Calculated properties

ordered In0.75Ga0.25N in Pm, No. 6 by PBEsol → lattice constant a 5.587 Å, lattice constant b 3.439 Å, lattice constant c 5.991 Å, density 6.782 g/cm³, mean distance to the nearest neighbour 2.049 Å, β of the conventional cell 90.10 °
AgCoSiO4 in C2221, No. 20 by PBE+U → lattice constant a 7.599 Å, lattice constant b 7.723 Å, lattice constant c 7.048 Å
RuPdGe2 in P21, No. 4 by PBE → lattice constant a 4.891 Å, lattice constant b 4.944 Å, lattice constant c 4.999 Å, density 9.697 g/cm³, mean distance to the nearest neighbour 2.513 Å, β of the conventional cell 91.52 °
WMo2S4Se2 in Cm, No. 8, uniaxially strained by +0.75% along [010] by PBE+D3(BJ) → lattice constant a 12.39 Å, lattice constant b 3.222 Å, lattice constant c 9.614 Å, density 6.718 g/cm³, mean distance to the nearest neighbour 2.425 Å, shortest distance from Mo to its first shell of neighbours 2.391 Å
PbCd5SeTe5 in P3m1, No. 156 by PBE → lattice constant a 4.639 Å, lattice constant c 23.76 Å, density 5.573 g/cm³, mean distance to the nearest neighbour 2.846 Å
huntite-type YFe3B4O12 in R32, No. 155 by PBE+U → lattice constant a 9.624 Å, lattice constant c 7.657 Å
ordered Hf0.75Ti0.25N in R-3m, No. 166, +3% isotropic strain within the (0001) plane by PBEsol → lattice constant a 3.230 Å, lattice constant c 29.85 Å, density 11.81 g/cm³, mean distance to the nearest neighbour 2.233 Å, shortest distance from Ti to its first shell of neighbours 2.207 Å, longest distance from Ti to its first shell of neighbours 2.207 Å
trinickel silicide (Ni3Si) in Pm-3m, No. 221 by PBE → lattice constant a 3.508 Å, density 7.856 g/cm³, mean distance to the nearest neighbour 2.480 Å; vs measured: a = 3.5 Å (L1_2), density 7.87 g/cm³
GeWO5 in I4mm by PBE → lattice constant a 5.104 Å, lattice constant c 8.895 Å, density 4.823 g/cm³, mean distance to the nearest neighbour 1.823 Å, shortest distance from O to its first shell of neighbours 1.808 Å, longest distance from O to its first shell of neighbours 1.870 Å
TaCoAl in Cmmm, No. 65 by PBEsol → lattice constant a 3.801 Å, lattice constant b 11.90 Å, lattice constant c 3.695 Å, density 10.61 g/cm³, mean distance to the nearest neighbour 2.651 Å, shortest distance from Al to its first shell of neighbours 2.651 Å
Hf2ZrCN2 in Imm2 by r2SCAN → lattice constant a 3.238 Å, lattice constant b 4.575 Å, lattice constant c 9.734 Å, density 11.25 g/cm³, mean distance to the nearest neighbour 2.262 Å
MnFeAs in P4/nmm, No. 129 by PBE → lattice constant a 3.726 Å, lattice constant c 5.833 Å, density 7.618 g/cm³, mean distance to the nearest neighbour 2.400 Å, shortest distance from Mn to its first shell of neighbours 2.476 Å, longest distance from Mn to its first shell of neighbours 2.673 Å; vs measured: a = 3.735, c = 6.035 Å (Cu2Sb type)
PtPdNi2Ge4 in Pm, No. 6, +1.5% isotropic strain within the (001) plane by PBEsol → lattice constant a 5.602 Å, lattice constant b 3.619 Å, lattice constant c 5.854 Å, density 9.926 g/cm³, mean distance to the nearest neighbour 2.418 Å, shortest distance from Pt to its first shell of neighbours 2.417 Å
ordered In0.25Ga0.75As0.5Sb0.5 in P3m1, No. 156, +2.4% isotropic strain within the (0001) plane by PBE → lattice constant a 4.394 Å, lattice constant c 14.11 Å, density 5.049 g/cm³, mean distance to the nearest neighbour 2.626 Å, shortest distance from Ga to its first shell of neighbours 2.518 Å, longest distance from Ga to its first shell of neighbours 2.709 Å
CsPbBr2Cl in P4/mmm, No. 123 by LDA → lattice constant a 5.793 Å, lattice constant c 5.511 Å, density 4.807 g/cm³, mean distance to the nearest neighbour 3.060 Å, shortest distance from Cs to its first shell of neighbours 3.998 Å, longest distance from Cs to its first shell of neighbours 4.096 Å
Re2AuGa in P4/mmm, No. 123 by PBEsol → lattice constant a 3.009 Å, lattice constant c 6.577 Å, density 17.82 g/cm³, mean distance to the nearest neighbour 2.643 Å
Ti4W3IrSi8 in Pm by PBEsol → lattice constant a 5.956 Å, lattice constant b 3.966 Å, lattice constant c 9.566 Å, density 8.525 g/cm³, mean distance to the nearest neighbour 2.484 Å, β of the conventional cell 90.89 °
ordered Sn0.5Si0.25Ge0.25O2 in Immm, No. 71, -2.25% isotropic strain within the (001) plane by PBEsol → lattice constant a 5.884 Å, lattice constant b 6.224 Å, lattice constant c 6.530 Å, density 6.474 g/cm³, mean distance to the nearest neighbour 1.829 Å, shortest distance from O to its first shell of neighbours 1.761 Å
MoReS4 in P-6m2, No. 187 by rev-vdW-DF2 → lattice constant a 3.171 Å, lattice constant c 12.15 Å, density 6.437 g/cm³, mean distance to the nearest neighbour 2.408 Å
W5Mo2 in I4/mmm, No. 139, +1.2% isotropic strain within the (001) plane by PBE → lattice constant a 3.217 Å, lattice constant c 22.06 Å, density 16.16 g/cm³, mean distance to the nearest neighbour 2.766 Å, shortest distance from W to its first shell of neighbours 2.764 Å, longest distance from W to its first shell of neighbours 2.771 Å
ZnPtF6 in R-3 by PBE → lattice constant a 5.145 Å, lattice constant c 13.88 Å, density 5.863 g/cm³, mean distance to the nearest neighbour 1.979 Å; vs measured: a = 4.98, c = 13.82 Å (diffraction), density 6.31 g/cm³ (LiSbF6 type, powder)
AgGaTi2O6 in P4/mmm, No. 123 by PBEsol → lattice constant a 3.845 Å, lattice constant c 7.511 Å, density 5.522 g/cm³, mean distance to the nearest neighbour 2.038 Å
Ca2Au2Pb in P4/mbm, No. 127, uniaxially strained by +2% along [110] by r2SCAN → lattice constant a 8.079 Å, lattice constant c 3.864 Å, density 8.973 g/cm³, mean distance to the nearest neighbour 2.968 Å, shortest distance from Au to its first shell of neighbours 2.786 Å, longest distance from Au to its first shell of neighbours 3.225 Å; vs measured: unstrained Ca2Au2Pb (P4/mbm): a = 8.038, c = 3.825 Å (293 K, diffraction)
ordered Hf0.5Zr0.5N in P4/mmm, No. 123, uniaxially strained by -1% along [110] by PBE → lattice constant a 3.216 Å, lattice constant c 4.572 Å, density 10.45 g/cm³, mean distance to the nearest neighbour 2.261 Å, shortest distance from N to its first shell of neighbours 2.261 Å, longest distance from N to its first shell of neighbours 2.288 Å